{"formula": "CdAl3SnAs5", "sg": "P1", "xc": "r2SCAN+rVV10", "V/N [Å3/atom]": 24.6}
{"formula": "SrLaAgHgO4", "sg": "P2/m, No. 10", "xc": "r²SCAN", "V/N [Å3/atom]": 19.7}
{"formula": "Ag5InGa24Se40", "sg": "P1, No. 1", "xc": "r2SCAN+rVV10", "V/N [Å3/atom]": 24.6}
{"formula": "Ti2O", "sg": "Cmcm, No. 63", "xc": "r²SCAN", "V/N [Å3/atom]": 12.3}
{"formula": "ScZrAs2", "sg": "R-3m", "xc": "r²SCAN", "V/N [Å3/atom]": 20.3}
{"formula": "Pb6Sc7Hf8N12", "sg": "P-3m1, No. 164", "xc": "r²SCAN", "V/N [Å3/atom]": 15.9}
{"formula": "ThZrO4", "sg": "P2_1, No. 4", "xc": "r²SCAN", "V/N [Å3/atom]": 13.2}
{"formula": "HfSiO4", "sg": "I41/amd", "xc": "r²SCAN", "V/N [Å3/atom]": 10.8, "lab value": "volume 10.73 Å³/atom (diffraction)"}
{"formula": "La2Gd2Si2O7S3", "sg": "I4_1/amd, No. 141", "xc": "r²SCAN", "V/N [Å3/atom]": 15.8}
{"formula": "Ga2SiSe4", "sg": "I222, No. 23", "xc": "r2SCAN+rVV10", "V/N [Å3/atom]": 25.8}
{"formula": "MgGa3", "sg": "I-42d, No. 122", "xc": "r2SCAN+rVV10", "V/N [Å3/atom]": 19.1}
{"formula": "HfTi5N6", "sg": "C2/m, No. 12", "xc": "r²SCAN", "V/N [Å3/atom]": 9.9}